Computed values

HfSe$_{6}$Sn$_{2}$ in R$\bar{3}$, No. 148, atomically thin sheet, 1-layer
functional: HISS
remark: doubtful: this k-mesh is coarse for a metal
VBM depth below vacuum: 7.05 eV

C$_{6}$Hf$_{3}$N$_{2}$V$_{4}$Zr in Pm, No. 6
functional: PET-OMAD-S (machine-learned potential)
speed of sound (shear waves, polycrystal): 4.364 km s⁻¹
Θ$_{D}$ (elastic): 660.5 K

ordered KI$_{0.5}$Cl$_{0.5}$ in P4/mmm, No. 123
functional: AM05
Θ$_{D}$ (elastic): 161.5 K

Ca$_{2}$MnSe$_{4}$Sn in P2/m, No. 10, neutral vacant Se site (next to 3 Ca, 1 Mn and 2 Sn), cell size N$_{atoms}$ = 32
functional: r2SCAN
total magnetization of the cell: 20 Bohr magnetons
maximum local spin moment: 4.629 Bohr magnetons

Au$_{3}$BiInSb in P2$_{1}$/m, No. 11
functional: PBEsol
minimum optical phonon frequency ω$_{min}$ at the Γ point (imaginary modes negative): 25.60 cm-1

zinc indium selenide (ZnIn$_{2}$Se$_{4}$) in P3m1, No. 156
functional: PET-OMat-S+D3(BJ) (machine-learned potential)
formation energy per atom: -0.50 eV/atom

Al$_{2}$Ru$_{3}$Ta in P4/mmm, No. 123, Hf-for-Ta substitution, 1-in-4 replacement
functional: r2SCAN
electronic density of states near the Fermi level (within about 0.4 eV): 0.421 states/eV per atom

Al$_{2}$Cu$_{3}$Pd$_{4}$ in P$\bar{3}$m1, No. 164
functional: PBEsol
electronic density of states near the Fermi level (within about 0.2 eV): 0.208 states/eV per atom
G$_{Hill}$: 61.69 GPa
Young's modulus (Voigt–Reuss–Hill average): 165.9 GPa
elastic stiffness coefficient c$_{11}$: 295.8 GPa
elastic stiffness coefficient c$_{12}$: 141.6 GPa
elastic stiffness coefficient c$_{13}$: 103.5 GPa

CTiZr (001) surface in C2/m, No. 12, 10.8 Å thin film
functional: vdW-DF-cx
remark: doubtful: it includes the strain energy of another functional's geometry
E$_{surf}$: 2.76 J m⁻²

Co2Ge in P4/nmm, neutral B interstitial, 24-atom cell, Co-rich
functional: r2SCAN
remark: doubtful: it includes the strain energy of another functional's geometry
energy of formation: 1.37 eV

Ag$_{3}$Pd$_{12}$Rh in P4/mmm, No. 123
functional: r2SCAN
lattice parameter a: 3.934 Å
c-axis length: 15.79 Å

SrPtCuAl5 in Imm2, (010) surface, 7.3 Å film
functional: r2SCAN
E$_{surf}$: 1.30 J m⁻²

Ca$_{3}$Pt$_{4}$Si$_{2}$ in C2/m, No. 12
functional: vdW-DF-cx
remark: doubtful: it includes the strain energy of another functional's geometry
formation energy per atom: -0.92 eV/atom

SrTaIr2Al in I-4m2
functional: PBEsol
elastic stiffness coefficient c$_{33}$: 199.4 GPa
elastic stiffness coefficient c$_{44}$: 39.65 GPa
Poisson's ratio (Voigt–Reuss–Hill average): 0.368
polycrystalline P-wave velocity: 4.096 km s⁻¹
speed of sound (shear waves, polycrystal): 1.871 km s⁻¹
Θ$_{D}$ (elastic): 232.3 K

Zr2InAl in P4/mmm, (110) surface, 4.3 Å film
functional: HISS
remark: doubtful: it includes the strain energy of another functional's geometry
E$_{surf}$: 1.60 J m⁻²

yttrium pyrogermanate (Y$_{2}$Ge$_{2}$O$_{7}$) in C2/m, No. 12
functional: AM05
volume per atom: 14.2 Å³ per atom
expt.: Y2Ge2O7 (P43212): volume = 13.01 Å³/atom (295 K, diffraction)

Tl5F3Br2 in C2/m, (010) surface, 8.6 Å film
functional: HSE06
VBM depth below vacuum: 5.90 eV

BaDy$_{2}$NiO$_{5}$ (100) surface in Immm, No. 71, 7.5 Å thin film
functional: PBEsol+DMFT
maximum PM-phase persistent d-shell moment: 1.880 Bohr magnetons
max. d-shell μ$_{inst}$: 1.917 Bohr magnetons

Sr3Pt4Ge2 in C2/m
functional: PET-MAD-S 1.6 (machine-learned potential)
bulk modulus B$_{0}$: 69 GPa

MoO$_{4}$Zr (110) surface in I4$_{1}$/amd, No. 141, 7.0 Å thin film
functional: PBEsol
VBM depth below vacuum: 3.56 eV

ordered CdS$_{0.5}$Te$_{0.5}$ in Cm, No. 8
functional: LAK
calculated largest eigenvalue gap in the neighborhood of the Fermi level: 1.135 eV
calculated HOMO-LUMO gap: 1.135 eV

MoGaO3 in C2/c, (001) surface, 7.8 Å film
functional: HSE06
remark: not the ground state; doubtful
maximum local spin moment: 2.504 Bohr magnetons

CuF$_{6}$NiSr in C2, No. 5, neutral vacant F site (site 3 of 3), cell size N$_{atoms}$ = 27
functional: PBEsol+DMFT
maximum PM-phase persistent d-shell moment: 1.932 Bohr magnetons
max. d-shell μ$_{inst}$: 1.949 Bohr magnetons

Hf4Nb2Al3C3 in C2/c, neutral H interstitial, 24-atom cell, from the pure elements
functional: r2SCAN
energy of formation: -0.52 eV